Simulation summary

Formula	Symmetry	System	Theory	Remark	Volume [Å³/atom]	expt.
Ca2HfTiO6	P4/mbm	-	DFT-HSE06	-	12	-
Br6RbV	F-43m, no. 216	-	LDA+U	-	30	-
As4Mg2SiSn	I-4, no. 82	(100) biaxial strain, ε = -2%	DFT-HSE06	-	25	-
HfN2SiTi4	P-6m2, no. 187	-	DFT-r2SCAN	-	13	-
Sn4GeSi3	P3m1	-	DFT-PBEsol	-	27	-
InGaWO6	P-31c	-1% uniaxial strain along [0001]	DFT-r2SCAN	-	11	-
Ge2TaV2	P4/mbm, no. 127	uniaxial strain ε = +2% along [100]	MACE-MPA-0 (machine-learned potential)	-	15	-
Ru3V5	P4/mmm, no. 123	(001) biaxial strain, ε = +0.75%	DFT-HSE06	-	13	-
CuGe6Y2	Amm2, no. 38	uniaxial strain ε = +1% along [010]	DFT-PBEsol	-	19	-
CsCl-type OSr	-	at 15 GPa	DFT-PBEsol	-	13	OSr (Fm-3m) at ambient pressure: volume = 17.01 Å³/atom (diffraction)
BeCd3S4	I-42m, no. 121	-	PET-OMat-S (machine-learned potential)	-	23	-
BBa2BrO3	P321, no. 150	-	vdW-DF3-opt2	-	25	-
C4NV4W	R-3m, no. 166	-	DFT-r2SCAN	-	9	-
CuIr4Ti	F-43m, no. 216	-	MACE-MPA-0 (machine-learned potential)	-	16	-
Mg2Ni3Si Laves phase	-	uniaxial strain ε = -1% along [0001]	PET-MAD-S 1.6 (machine-learned potential)	-	13	-
FeB-type GeZr	-	(001) biaxial strain, ε = -0.75%	DFT-PBEsol	-	18	-
W2RuCu	P4/mmm	-	DFT-PBEsol	-	14	-
AlCoNiTi	F-43m, no. 216	-	EAM (force field)	-	14	-
In4Al2N3As3	P3m1	-	PET-MAD-S 1.6 (machine-learned potential)	-	20	-
Ag2Br3Cs	Cmcm, no. 63	-	SevenNet-0 (machine-learned potential)	-	38	-
AsAu5V	P4/mmm, no. 123	-	DFT-HSE06	not the ground state	19	-
C6H6S6	P21/c, no. 14	uniaxial strain ε = +1.6% along [010]	PET-OMat-S+D3(BJ) (machine-learned potential)	-	13	unstrained C6H6S6 (P21/c): volume = 13.81 Å³/atom (293 K, diffraction)
F3In	R-3c, no. 167	-	MACE-MPA-0+D3(BJ) (machine-learned potential)	-	15	volume = 15.19 Å³/atom (diffraction)
FeNi6Sb	P4/mmm	-	DFT-PBEsol	-	12	-
ZnIn2SnP4	Pmm2	-	PET-OMat-S (machine-learned potential)	-	25	-
Mn3PdTi4	P4/mmm, no. 123	uniaxial strain ε = +0.8% along [110]	DFT-r2SCAN	doubtful	14	-
B2GaInN4	P3m1, no. 156	-	DFT-HSE06	-	9	-
Pb4SSe2Te	F222, no. 22	-	DFT-r2SCAN	-	30	-
GeSn4Te5	I4, no. 79	(001) biaxial strain, ε = +3%	DFT-r2SCAN	-	34	-
GeIr3	Pm-3m, no. 221	-	DFT-r2SCAN	-	14	-
AgGaTi	P63/mmc, no. 194	-	rSCAN	-	16	-
MnSe5Ta	P21/m, no. 11	-	rVV10	not the ground state	23	-